Ta3W2Cu (#123) | HSE06 hybrid DFT | cell volume per atom: 16.3 Å^3/atom
YLuV2O8 (I-4) | DFT (PBEsol) | cell volume per atom: 11.4 Å^3/atom
Ti4S5Te3 (#156), uniaxial strain ε = +1.2% along [11-20] | HSE06+D3(BJ) | cell volume per atom: 20.8 Å^3/atom
Sr2Si3GeO10 (#2) | r2SCAN meta-GGA | cell volume per atom: 11.0 Å^3/atom
Heusler HfCo2Sn (Fm-3m) | r2SCAN meta-GGA | cell volume per atom: 15.0 Å^3/atom [measured: volume = 15.03 Å³/atom (diffraction)]
rutile-type silicon dioxide, uniaxial strain ε = -2% along [100] | SCAN | cell volume per atom: 7.7 Å^3/atom [measured: unstrained SiO2 (P42/mnm): volume = 7.77 Å³/atom (diffraction)]
Ti3Al3Si2C4 (#164) | mBEEF | cell volume per atom: 11.8 Å^3/atom
cubic rhenium(VI) oxide (#221) | MACE-MPA-0 (machine-learned potential) | cell volume per atom: 13.6 Å^3/atom [measured: volume = 13.02 Å³/atom (diffraction)]
wurtzite gallium(III) phosphide, ε_biax = +1.2% in the (10-10) plane | GFN1-xTB (tight binding) | cell volume per atom: 22.9 Å^3/atom [measured: unstrained GaP (F-43m): volume = 20.24 Å³/atom (diffraction)]
Al4P3As (P-4m2), -0.8% uniaxial strain along [100] | OFR2 | cell volume per atom: 20.9 Å^3/atom
Hf2TiS3Se3 (#156) | rVV10 | cell volume per atom: 23.2 Å^3/atom
Au2HgSnTeSe3 (#8) | PET-OMat-S (machine-learned potential) | cell volume per atom: 30.3 Å^3/atom
In4GaP4As (#119) | r2SCAN+D3(BJ)-ATM | cell volume per atom: 24.8 Å^3/atom
Hf4SSe5Te2 (#6) | rVV10 | cell volume per atom: 26.8 Å^3/atom
BeCu2BrCl3 (#8) | PET-OMat-S (machine-learned potential) | cell volume per atom: 21.7 Å^3/atom
ScCuSi (#194) | PET-MAD-S 1.6 (machine-learned potential) | cell volume per atom: 15.8 Å^3/atom
bct elemental silicon (#139), under 2 GPa pressure | HSE06 hybrid DFT | cell volume per atom: 20.7 Å^3/atom [measured: Si (Fd-3m) at ambient pressure: volume = 20.02 Å³/atom (diffraction)]
Y2ZnGa (#71) | DFT (PBEsol) | cell volume per atom: 21.9 Å^3/atom
Zr8Pt2AgAu (#139), ε_biax = -2.4% in the (100) plane | DFT (PBEsol) | cell volume per atom: 19.6 Å^3/atom
copper aluminum sulfide (CuAlS2) (#194) | r2SCAN+D4 | cell volume per atom: 18.3 Å^3/atom [measured: CuAlS2 (I-42d): volume = 18.57 Å³/atom (diffraction)]
Mg2HgPb (Fm-3m) | BLYP | cell volume per atom: 24.8 Å^3/atom
SrAgAl6 (#123) | r2SCAN meta-GGA | cell volume per atom: 20.7 Å^3/atom
WPtS3Se (#8) | r2SCAN+rVV10 | cell volume per atom: 19.9 Å^3/atom
YPtAu2 (#139) | HSE06 hybrid DFT | cell volume per atom: 18.7 Å^3/atom